Simulation summary

CHGNet 0.3.0 (machine-learned potential) predicts that tetragonal tungsten digermanide in I4/mmm, #139 (+1% biaxial strain parallel to (100), zero out-of-plane strain) has a frequency of the lowest Γ-point optical mode (negative values denote imaginary frequencies) of -98.98 cm-1.
GGA-PBEsol gives monoclinic HfTaNb$_{2}$N$_{4}$ in P2/m, #10 (P = 5 GPa) a N(E) within ~0.2 eV of E$_{F}$ of 0.375 states/eV per atom.
B3LYP+D3(BJ)-ATM predicts that rhombohedral Zr$_{4}$TiO$_{10}$ in R$\bar{3}$m, #166 has a calculated electronic band gap of 3.93 eV. When Zr0.8Ti0.2O2 (alloy, tetragonal, P42/nmc) is measured, the band gap is 3.68 eV (film, photocurrent spectroscopy).
PBE+D3(BJ) predicts that 1T-titanium diselenide (P = 1 GPa) (remark: without LO-TO splitting) has a highest Γ-point phonon frequency of 319 cm-1.
vdW-DF-cx predicts that SrPbTiSnS6 in F-43m (remark: doubtful: it includes the strain energy of another functional's geometry) has an E$_{form}$ of -1.00 eV/atom.
GGA-PBEsol predicts that rhombohedral MgCdSnGeO$_{6}$ in R3, #146 ([1$\bar{1}$00] axis strained uniaxially by -2%) has a harmonic mean of the directional hole effective masses of 1.885 m0, an elastic strain energy of 3.404 meV atom⁻¹ and an axial stress under uniaxial loading (tensile positive) of -4.938 GPa.
MACE-MPA-0 (machine-learned potential) predicts that a sheet of NbWS4 has a frequency of the lowest Γ-point optical mode (negative values denote imaginary frequencies) of 104.0 cm-1.
GFN1-xTB (tight binding) predicts that trigonal NbW$_{2}$MoS$_{8}$ in P3m1, #156 (-1% (0001) biaxial strain) has a V/N of 16.7 Å^3/atom.
HSE06 gives a free-standing 2D crystal of hafnium trisulfide (+0.8% equibiaxial in-plane strain) a calculated smallest valence-to-conduction band gap at the same k-point of 2.035 eV.
Tersoff (force field) gives rhombohedral GeSi$_{7}$ in R3m, #160 a V/N of 20.3 Å^3/atom.
AM05 predicts that AlB2-type lutetium diboride (-1.5% (0001) biaxial strain) has a N(E) within ~0.2 eV of E$_{F}$ of 0.304 states/eV per atom and an avg. Fermi velocity v$_{F}$ of 6.881 10⁵ m/s.
LDA gives monoclinic Al$_{3}$Cu$_{5}$ in P2/m, #10 (lattice parameters set to Ni$_{3}$Cu$_{5}$ values) a calculated electronic band gap of 0.00 eV.
GGA-PBE gives rhombohedral cadmium tin arsenide in R3m, #160 (lattice parameters set to CdSnP$_{2}$ values) a N(E) within ~0.2 eV of E$_{F}$ of 0.145 states/eV per atom.
GGA-PBE gives In2SbBi in P21/m (+0.8% biaxial strain in the (001) plane) a N(E) within ~0.2 eV of E$_{F}$ of 0.294 states/eV per atom and an average in-plane stress (tensile positive) of 0.304 GPa.
GGA-PBE predicts that cubic Pd$_{2}$Ni$_{3}$Si$_{3}$As$_{6}$ in I$\bar{4}$3m, #217 has a maximum local spin moment of 0.000 μB.
SevenNet-l3i5 (machine-learned potential) gives trigonal CdHgSTe in P3m1, #156 a frequency of the lowest Γ-point optical mode (negative values denote imaginary frequencies) of 24.60 cm-1.